Calculated properties

At the r2SCAN-L level, neodymium sesquitelluride (#62) shows an average volume per atom of 33.0 Å³/atom. Experimentally, Nd2Te3 (Pnma) has a volume of 31.72 Å³/atom (153 K, diffraction).

At the mBJ level, VNa₃B₆O₁₃ (#19) (based on the r2SCAN crystal structure) shows a calculated minimum direct band gap of 4.31 eV.

At the BEEF-vdW, with its ensemble's spread level, Heusler AlHfNi₂ (#225) shows an E_form of -0.63 eV/atom. When it is measured, the formation enthalpy is -232.8 kJ/mol (high-temperature direct synthesis calorimetry).

According to PBE0, tetragonal barium titanium oxide (#99) has an E_form of -3.25 eV/atom. Experimentally, it has a formation enthalpy of -1660 kJ/mol (298 K, Barin's thermochemical tables).

According to r2SCAN+D3, rock salt rubidium bromide has an elastic tensor component C33 of 38.7 GPa, an elastic tensor component C44 of 3.7 GPa and an elastic tensor component C66 of 3.7 GPa. Experimentally, it has a C44 of 3.9 GPa (rock-salt, single crystal, 300 K).

At the HSE06+D3 level, FeSi-type chromium monosilicide shows an average volume per atom of 12.0 Å³/atom. Experimentally, it has a volume of 12.33 Å³/atom (diffraction).

According to HSEsol, La₃S₄ (#220) has a K0 of 91 GPa. When it is measured, the bulk modulus is 74 GPa.

According to DFT-HSE06, AuTeI (#14) has an E_form of -0.17 eV/atom.

According to HSE06+D3, rock salt chromium mononitride has an elastic tensor component C33 of 691 GPa, an elastic tensor component C44 of 180 GPa and an elastic tensor component C66 of 180 GPa.

According to optB88-vdW, lawrencite (iron(II) chloride) (#166) has an average volume per atom of 20.8 Å³/atom. Measurements on it find a volume of 21.91 Å³/atom (diffraction).

According to HSE06+D3, antifluorite Rb2S (Fm-3m) has a calculated band gap Eg of 3.09 eV.

At the revPBE level, hcp thulium (#194) (remark: 4f moments left out) shows a total magnetic moment per atom of 0.00 Bohr magnetons per atom. Measurements on it find a saturation moment per atom of 7.12 μB (observed saturation moment).

At the BLYP level, alpha-iron shows an elastic tensor component C33 of 240 GPa, an elastic tensor component C44 of 72.6 GPa and an elastic tensor component C66 of 72.6 GPa. Experiment gives it a C44 of 117 GPa (bcc).

At the DFT-r2SCAN level, ferroelectric sodium nitrite (remark: the highest of several in any direction) shows a zone-center LO phonon frequency of 1382 cm⁻¹.

At the B3LYP level, B27 titanium monosilicide shows a unit cell dimension a of 6.569 Å, a lattice parameter b of 3.643 Å and a c-axis length of 5.008 Å. As measured, it has a = 6.55, b = 3.64, c = 4.99 Å (published cell of synthetic TiSi, on the paper's own axes).

At the MS2 level, RbH2PO4 (I-42d) shows an E_form of -1.81 eV/atom. In experiments on it, the formation enthalpy is -1569.7 kJ/mol, or -2.0336 eV/atom (298 K).

According to BEEF-vdW, hcp cadmium metal (#194) has a unit cell dimension a of 3.165 Å and a c-axis length of 5.474 Å. Measurements on it find a = 2.979, c = 5.616 Å (hcp, polycrystal, 298 K, powder x-ray diffraction).

According to DFT (LDA), BiVO₈Se₂ (#14) has an E_form of -1.61 eV/atom.

At the r2SCAN+D4 level, FeB-type NiY shows a unit cell dimension a of 7.156 Å, a lattice parameter b of 4.071 Å and a c-axis length of 5.468 Å. In experiments on it, a = 7.12 Å (single crystal, single-crystal rotation and Weissenberg X-ray photographs, on the paper's own axes).

At the revPBE level, 3C-silicon carbide shows a compressional wave velocity vp of 12.0 km/s, a vT of 7.65 km/s and a T_Debye of 1129 K. As measured, SiC (F-43m) has a longitudinal speed of sound of 11.2 km/s (cubic) and a Debye temperature of 1200 K (3C, 300 K). As measured, SiC (phase not stated) has a transverse speed of sound of 7.49 km/s.

At the r2SCAN+D3, with HSE06's ε∞ level, spinel cobalt chromite (#227) (remark: D3 may have made this false) shows a low-frequency dielectric constant of 10.4.

According to optB88-vdW, Al₂Fe₃Si₄ (#63) has an average volume per atom of 12.6 Å³/atom. In the lab, it shows a volume of 12.81 Å³/atom (293 K, diffraction).

According to RPA, rock salt hafnium mononitride (based on the r2SCAN crystal structure) has a cohesive energy per atom of 7.33 eV/atom. In the lab, HfN (Fm-3m) shows a cohesive energy of 7.57 eV per atom (cubic, atomization energy from thermochemical data at 298 K).

At the r2SCAN, at 300 K with vibrations level, EuB6 (Pm-3m) shows an average volume per atom of 10.4 Å³/atom. Experiment gives it a volume of 10.51 Å³/atom (diffraction).